| formula | symmetry | functional | remark | result | expt. |
|---|---|---|---|---|---|
| AlPSe4 | I-4 | DFT-PBEsol | - | Hill shear modulus 13.87 GPa; Young's modulus (Voigt–Reuss–Hill average) 34.23 GPa; elastic stiffness c11 38.46 GPa; elastic stiffness c12 2.61 GPa; elastic stiffness c13 20.87 GPa | - |
| ScInAl2N4 | C2/m | DFT-PBEsol | - | Hill shear modulus 145.0 GPa; Young's modulus (Voigt–Reuss–Hill average) 357.5 GPa; VRH Poisson's ratio 0.233; polycrystalline longitudinal sound velocity 8.650 km s⁻¹; speed of sound (shear waves, polycrystal) 5.105 km s⁻¹ | - |
| Ta2WMoC4 | Amm2 | PET-OMat-S (machine-learned potential) | - | Hill shear modulus 186.9 GPa; Young's modulus (Voigt–Reuss–Hill average) 468.2 GPa; VRH Poisson's ratio 0.252; polycrystalline longitudinal sound velocity 6.585 km s⁻¹; speed of sound (shear waves, polycrystal) 3.790 km s⁻¹; Debye temperature derived from elastic moduli 563.4 K | - |
| ZnAsInS4 | Imma | DFT-PBEsol | - | Hill shear modulus 28.95 GPa; Young's modulus (Voigt–Reuss–Hill average) 77.19 GPa; VRH Poisson's ratio 0.333; polycrystalline longitudinal sound velocity 5.117 km s⁻¹; speed of sound (shear waves, polycrystal) 2.561 km s⁻¹ | - |
| Sr2CaSnTe2Se2 | P2/m | PET-MAD-S 1.6 (machine-learned potential) | - | Hill shear modulus 26.85 GPa; Young's modulus (Voigt–Reuss–Hill average) 66.41 GPa; frequency of the highest optical mode at Γ in the computed cell 216.6 cm-1; mixing energy relative to Sr2CaSnTe4 and Sr2CaSnSe4 in the P2/m structure 44.73 meV per atom; VRH Poisson's ratio 0.237; polycrystalline longitudinal sound velocity 4.011 km s⁻¹ | - |
| RhPt3 | Pmmm | PET-OMAD-S (machine-learned potential) | - | Hill shear modulus 85.32 GPa; Young's modulus (Voigt–Reuss–Hill average) 231.7 GPa; VRH Poisson's ratio 0.358; polycrystalline longitudinal sound velocity 4.440 km s⁻¹; speed of sound (shear waves, polycrystal) 2.089 km s⁻¹; Debye temperature derived from elastic moduli 286.3 K | RhPt3 (alloy, Fm-3m): Young's modulus 201.3 GPa (compiled from Darling) |
| In3AlAs2P2 | Fmm2 | DFT (r2SCAN) | - | Hill shear modulus 35.33 GPa; Young's modulus (Voigt–Reuss–Hill average) 90.30 GPa; VRH Poisson's ratio 0.278; empirical-model Hv 5.335 GPa; polycrystalline longitudinal sound velocity 4.924 km s⁻¹ | - |
| Ti2Pt | I4/mmm | PET-OMat-S (machine-learned potential) | - | Hill shear modulus 59.73 GPa; Young's modulus (Voigt–Reuss–Hill average) 158.4 GPa; elastic stiffness c11 210.5 GPa; elastic stiffness c12 153.7 GPa; elastic stiffness c13 110.0 GPa; elastic stiffness c33 204.0 GPa | - |
| Pt2AgCu5 | I4/mmm | PET-OMAD-S (machine-learned potential) | - | Hill shear modulus 54.96 GPa; Young's modulus (Voigt–Reuss–Hill average) 148.7 GPa; elastic stiffness c11 249.4 GPa; elastic stiffness c12 104.5 GPa; elastic stiffness c13 154.4 GPa; elastic stiffness c33 192.5 GPa | - |
| NaSr2RbCl6 | R3 | DFT-PBEsol | - | Hill shear modulus 7.57 GPa; Young's modulus (Voigt–Reuss–Hill average) 20.36 GPa; elastic stiffness c11 32.70 GPa; elastic stiffness c12 18.81 GPa; elastic stiffness c13 17.00 GPa | - |
| SrSnS2 | R-3m | PET-OMat-S (machine-learned potential) | - | Hill shear modulus 28.78 GPa; Young's modulus (Voigt–Reuss–Hill average) 72.53 GPa; elastic stiffness c11 84.69 GPa; elastic stiffness c12 27.45 GPa; elastic stiffness c13 37.65 GPa; elastic stiffness c33 78.85 GPa | - |
| Ni6Cu2C | Fm-3m | PET-OMat-S (machine-learned potential) | - | Hill shear modulus 72.36 GPa; Young's modulus (Voigt–Reuss–Hill average) 193.5 GPa; elastic stiffness c11 268.4 GPa; elastic stiffness c12 162.2 GPa; elastic stiffness c44 89.01 GPa; VRH Poisson's ratio 0.337 | - |
| ZrTiPt2Si2 | P-4m2 | MACE-MPA-0+D3(BJ) (machine-learned potential) | - | Hill shear modulus 66.68 GPa; Young's modulus (Voigt–Reuss–Hill average) 179.5 GPa; elastic stiffness c11 287.1 GPa; elastic stiffness c12 140.0 GPa; elastic stiffness c13 156.5 GPa; elastic stiffness c33 265.3 GPa | - |
| Sc4As3N | Pm-3m | PET-OMAD-S (machine-learned potential) | - | Hill shear modulus 66.83 GPa; Young's modulus (Voigt–Reuss–Hill average) 165.1 GPa; frequency of the highest optical mode at Γ in the computed cell 317.9 cm-1; VRH Poisson's ratio 0.235; polycrystalline longitudinal sound velocity 6.305 km s⁻¹; speed of sound (shear waves, polycrystal) 3.711 km s⁻¹ | - |
| In2Ga3P2As3 | R3m | DFT-PBEsol | - | Hill shear modulus 36.67 GPa; Young's modulus (Voigt–Reuss–Hill average) 93.01 GPa; elastic stiffness c11 120.3 GPa; elastic stiffness c12 41.50 GPa; elastic stiffness c13 35.46 GPa; elastic stiffness c33 136.2 GPa | - |
| SrCaMgAs2 | Cmc21 | PET-OMat-S+D3(BJ) (machine-learned potential) | - | Hill shear modulus 31.24 GPa; Young's modulus (Voigt–Reuss–Hill average) 76.18 GPa; frequency of the highest optical mode at Γ in the computed cell 302.5 cm-1; VRH Poisson's ratio 0.219; polycrystalline longitudinal sound velocity 4.715 km s⁻¹; speed of sound (shear waves, polycrystal) 2.827 km s⁻¹ | - |
| MgZn5O6 | P31m | PET-OMAD-S (machine-learned potential) | - | Hill shear modulus 39.84 GPa; Young's modulus (Voigt–Reuss–Hill average) 109.0 GPa; frequency of the highest optical mode at Γ in the computed cell 532.1 cm-1; mixing energy relative to ZnO and MgO in the P63mc structure -3.597 meV per atom; VRH Poisson's ratio 0.368; polycrystalline longitudinal sound velocity 6.043 km s⁻¹ | - |
| Ti3HfC2N2 | Cmmm | GFN1-xTB (tight binding) | - | Hill shear modulus 125.1 GPa; Young's modulus (Voigt–Reuss–Hill average) 315.7 GPa; VRH Poisson's ratio 0.262; polycrystalline longitudinal sound velocity 7.057 km s⁻¹; speed of sound (shear waves, polycrystal) 4.010 km s⁻¹; Debye temperature derived from elastic moduli 616.5 K | - |
| ordered Ge0.5Si0.5O2 | P2221 | DFT-PBEsol | - | Hill shear modulus 22.24 GPa; Young's modulus (Voigt–Reuss–Hill average) 52.18 GPa; VRH Poisson's ratio 0.173; polycrystalline longitudinal sound velocity 4.373 km s⁻¹; speed of sound (shear waves, polycrystal) 2.749 km s⁻¹ | - |
| BaAuSiGe2 | I4mm | MACE-MPA-0 (machine-learned potential) | - | Hill shear modulus 26.32 GPa; Young's modulus (Voigt–Reuss–Hill average) 69.09 GPa; elastic stiffness c11 92.51 GPa; elastic stiffness c12 50.38 GPa; elastic stiffness c13 42.83 GPa; elastic stiffness c33 95.02 GPa | - |
| HfSnS3Se | Pm | rVV10 | - | Hill shear modulus 17.85 GPa; Young's modulus (Voigt–Reuss–Hill average) 45.78 GPa; VRH Poisson's ratio 0.282 | - |
| BaCaSbF | P4/nmm | SevenNet-l3i5+D3(BJ) (machine-learned potential) | doubtful: it relaxed to a cell whose proportions differ from the given one's by over 8% | Hill shear modulus 10.39 GPa; Young's modulus (Voigt–Reuss–Hill average) 28.45 GPa; elastic stiffness c11 43.71 GPa; elastic stiffness c12 23.59 GPa; elastic stiffness c13 34.63 GPa; elastic stiffness c33 73.44 GPa | - |
| Ga3AlN2P2 | Cmm2 | DFT-PBEsol | - | Hill shear modulus 65.21 GPa; Young's modulus (Voigt–Reuss–Hill average) 165.6 GPa; VRH Poisson's ratio 0.270; empirical-model Hv 9.846 GPa; polycrystalline longitudinal sound velocity 6.819 km s⁻¹; speed of sound (shear waves, polycrystal) 3.830 km s⁻¹ | - |
| Ca2RhN2 | I4/mmm | SevenNet-l3i5 (machine-learned potential) | - | Hill shear modulus 43.40 GPa; Young's modulus (Voigt–Reuss–Hill average) 109.6 GPa; elastic stiffness c11 105.8 GPa; elastic stiffness c12 43.57 GPa; elastic stiffness c13 46.51 GPa; elastic stiffness c33 260.4 GPa | - |